{"compound": "trigonal CHfNNb", "space_group": "No. 156", "system": "Mo-on-Hf substitution (next to 6 N), doped with 25% molybdenum", "method": "r2SCAN+SOC", "density of states within about 0.4 eV of the Fermi energy [states/eV per atom]": 0.384}
{"compound": "sudovikovite (platinum diselenide)", "system": "Sc-on-Pt substitution, substituted fraction x = 1/9", "method": "r2SCAN+rVV10", "density of states within about 0.4 eV of the Fermi energy [states/eV per atom]": 0.217}
{"compound": "tetragonal MoNi₂Zn(110) surface", "space_group": "No. 123", "system": "d_slab = 7.4 Å", "method": "LDA", "work function φ [eV]": 4.77}
{"compound": "monoclinic tungsten diarsenide(010) surface", "space_group": "No. 12", "system": "d_slab = 8.2 Å", "method": "PET-MAD-S 1.6 (machine-learned potential)", "surface energy per unit area [J/m²]": 1.57}
{"compound": "KCN6O2", "space_group": "P-1", "system": "B substituting for C, 1 in 4", "method": "PBEsol", "substitution energy E_sub [eV]": 0.22}
{"compound": "rhombohedral Al₄NP₃(112̄0) surface", "space_group": "No. 160", "system": "d_slab = 3.7 Å", "method": "HISS", "computed Eg^dir [eV]": 3.444}
{"compound": "hexagonal Al₂C₂Ta", "space_group": "No. 194", "system": "neutral C vacancy, 40-atom cell, μi = μi(pure element)", "method": "r2SCAN", "remark": "doubtful: it includes the strain energy of another functional's geometry", "formation enthalpy [eV]": 1.29}
{"compound": "trigonal Ga₂MnNi₃", "space_group": "No. 164", "method": "r2SCAN", "a-axis length [Å]": 4.069, "lattice constant c [Å]": 5.028, "volumetric mass density [g/cc]": 8.533, "mean nearest-neighbour (NN) spacing [Å]": 2.455, "minimum nearest-neighbour distance [Å]": 2.425}
{"compound": "monoclinic CoFeMn₂Ni₂Pd₂", "space_group": "No. 10", "method": "r2SCAN", "magnetic moment [μB per atom]": 1.72}
{"compound": "rhombohedral Cu₃NbSeTe₃", "space_group": "No. 160", "system": "Sb-on-Se substitution, substituted fraction x = 1/4", "method": "r2SCAN", "a-axis length [Å]": 8.306, "lattice constant c [Å]": 10.34, "average bond length at the dopant site (4 nearest neighbors) [Å]": 2.611, "per-atom volume change ΔV/V0 [%]": 0.730}
{"compound": "post-perovskite calcium stannate(110) surface", "system": "d_slab = 9.0 Å", "method": "optB86b-vdW", "remark": "doubtful: it includes the strain energy of another functional's geometry", "surface energy per unit area [J/m²]": 1.83}
{"compound": "Li3TaO4", "space_group": "C2/m", "system": "(010) surface, 7.6 Å film", "method": "r2SCAN", "IP [eV]": 7.02}
{"compound": "orthorhombic CHf₂N₂Zr(100) surface", "space_group": "No. 71", "system": "d_slab = 9.7 Å", "method": "r2SCAN+SOC", "density of states within about 0.2 eV of the Fermi energy [states/eV per atom]": 0.380}
{"compound": "Ti2Ta4Nb", "space_group": "P-1", "method": "PBEsol", "average volume per atom [Å³ per atom]": 17.3}
{"compound": "rhombohedral ordered Mg₀.₅Cd₀.₅S₀.₇₅Te₀.₂₅(112̄0) surface", "space_group": "No. 160", "system": "d_slab = 4.2 Å", "method": "HSE06", "surface energy per unit area [J/m²]": 0.31}
{"compound": "monoclinic B₇N₄P₃", "space_group": "No. 8", "system": "2D slab, 1L", "method": "HISS", "IP [eV]": 5.15}
{"compound": "orthorhombic silicon diarsenide", "space_group": "No. 55", "system": "2D slab, 3 layers thick", "method": "TASK", "IP [eV]": 5.33}
{"compound": "D022 VPt3", "space_group": "I4/mmm", "method": "r2SCAN", "magnetic moment [μB per atom]": 0.25, "observed": "saturation moment per atom 0.025 μB (4.2 K, high-field magnetization to 150 kOe)"}
{"compound": "BaI4", "space_group": "P-1", "system": "(100) surface, 23.0 Å film", "method": "PBEsol", "surface energy per unit area [J/m²]": 0.15}
{"compound": "tetragonal Co₄Rh(110) surface", "space_group": "No. 139", "system": "d_slab = 3.6 Å", "method": "PBEsol", "mean nearest-neighbour (NN) spacing [Å]": 2.337, "vertical distance between the film's topmost and bottommost nuclei [Å]": 1.849, "minimum nearest-neighbour distance [Å]": 2.299}
{"compound": "monoclinic AlGa₂P₃(010) surface", "space_group": "No. 9", "system": "d_slab = 11.6 Å", "method": "HSEsol", "electron affinity [eV]": 4.11}
{"compound": "monoclinic Hf₂N₇Nb₃Zr₂(100) surface", "space_group": "No. 12", "system": "d_slab = 9.9 Å", "method": "HSE06", "computed energy gap [eV]": 0.00}
{"compound": "LaYNi4Ga2", "space_group": "P-6m2", "method": "HSE06", "density of states within about 0.4 eV of the Fermi energy [states/eV per atom]": 0.447}
{"compound": "tetragonal Ru₅ScV₄", "space_group": "No. 123", "method": "PBEsol", "average volume per atom [Å³ per atom]": 13.7}